DFT results

r²SCAN run on AgAlO2 (silver aluminate) [#194] (remark: without LO-TO splitting) finished: highest phonon wavenumber at q = 0 (without LO–TO splitting) = 807 cm⁻¹ [measured: AgAlO2 (3-layer polytype, R-3m): highest zone-centre phonon 711 cm⁻¹ (powder, Raman)]